Calculated properties

When In₂Ga₂PAs₃ in R3m, no. 160 is calculated with LDA, the energy of formation is -0.23 eV/atom.
When Mg₃Hg₃Se₂Te₄ in P3m1, no. 156 is calculated with PBEsol, the elastic constant C44 is 10.89 GPa, the Poisson's ratio (Hill average) is 0.356, the longitudinal speed of sound in a polycrystal is 3.160 km/s, the transverse speed of sound in a polycrystal is 1.493 km/s and the elastic Debye temperature is 158.3 K.
When wurtzite ZnO in P63mc is calculated with AM05, the volume is 11.8 Å³/atom. Experiment gives it a volume of 11.90 Å³/atom (298 K, diffraction).
When Ni₃Cu₃Sn₂ in R3̄m, no. 166 (at 15 GPa) is calculated with r2SCAN, the density of states within about 0.2 eV of the Fermi level is 0.403 states/eV per atom.
When an atomically thin sheet of TiVO₄ (-1.5% uniaxial strain in its plane, at right angles to a shortest lattice vector) is calculated with PBEsol, the work function is 6.25 eV.
When Pt₂GeSi in Pmn2₁, no. 31 (+2% biaxial strain in the (010) plane) is calculated with SevenNet-l3i5 (machine-learned potential), the energy relative to the unstrained cell is 4.638 meV/atom and the mean in-plane stress, positive in tension is 2.413 GPa.
When WMoO₆ in P4mm, no. 99 (-2% biaxial strain in the (001) plane) is calculated with LDA, the volume is 13.3 Å³/atom.
When fluorite-type platinum dialuminide is calculated with RPBE, the density of states within about 0.2 eV of the Fermi level is 0.404 states/eV per atom and the mean Fermi velocity is 9.820 10⁵ m/s.
When PbSnSSe in Amm2, no. 38 (-3% uniaxial strain along [100], other dimensions held) is calculated with HSE06@PBE, the computed smallest direct gap is 1.015 eV.
We ran MACE-MPA-0 (machine-learned potential) on Li₆O₂ClI in P4/mmm, no. 123 and found that its volume is 13.4 Å³/atom.
When Ti₂CdPb in Pmmm, no. 47 (-1.5% biaxial strain in the (001) plane) is calculated with PBE (remark: without LO-TO splitting), the top optical phonon is 224 cm-1.
We ran LDA on SnGe5Si2 in R3m and found that its density of states within about 0.2 eV of the Fermi level is 0.038 states/eV per atom.
When NiPtF₆ in R3̄, no. 148 (+1.5% biaxial strain in the (0001) plane) is calculated with LDA (remark: doubtful), the mean electron mass is 6.95 m_e.
We ran PBEsol on In₂Ga₂AlP₅ in Cm, no. 8 (-1% biaxial strain in the (010) plane) (remark: doubtful) and found that its mean electron mass is 0.37 m_e.
We ran PBE on Mg₄VN₄ in P4̄3m, no. 215 (remark: doubtful: it includes the strain energy of another functional's geometry) and found that its energy of formation is -0.33 eV/atom.
We ran PBEsol on an atomically thin sheet of MoSeTe and found that its mean in-plane Young's modulus of the sheet is 113.7 N/m.
We ran PBE on YIn₂Al₂N₅ in Cm, no. 8 (+2% uniaxial strain along [010], other dimensions held) and found that its hole mass (harmonic mean over directions) is 1.877 m_e, its energy relative to the unstrained cell is 3.830 meV/atom and its uniaxial stress, positive in tension is 4.567 GPa.
When Ta₅Ge₃ in I4/mcm, no. 140 is calculated with PBE, the lattice constant a is 6.666 Å, the lattice constant c is 12.11 Å, the density is 13.86 g/cm³, the mean distance to the nearest neighbour is 2.650 Å, the shortest distance from Ge to its first shell of neighbours is 2.575 Å and the longest distance from Ge to its first shell of neighbours is 3.027 Å. As measured, Ta5Ge3 (I4/mcm) has a = 6.599, c = 12.01 Å (α).
We ran PBEsol on Li₄Pd₂AgAl in R3̄m, no. 166 (on the lattice of Li4Au2AgAl) and found that its mean distance to the nearest neighbour is 2.587 Å and its mean distance from the Pd site to its 14 nearest neighbours is 2.832 Å.
We ran r2SCAN on W₂CSi in R3̄m, no. 166 (at 3 GPa) and found that its change in volume is -1.090 %.
We ran PBE on cubic perovskite GeTiO₃ and found that its energy of formation is -1.97 eV/atom.
We ran PET-OMat-S (machine-learned potential) on Co₆Cu in P3̄m1, no. 164 and found that its bulk modulus is 165 GPa.
We ran PET-OMAD-S (machine-learned potential) on TaGe in F4̄3m, no. 216 and found that its volume is 24.1 Å³/atom.
We ran r2SCAN on potassium hexabromoselenate in Fm3̄m, no. 225 (-0.5% uniaxial strain along [110]) and found that its volume is 32.0 Å³/atom. Experiment gives unstrained K2SeBr6 (Fm-3m) a volume of 30.91 Å³/atom (diffraction).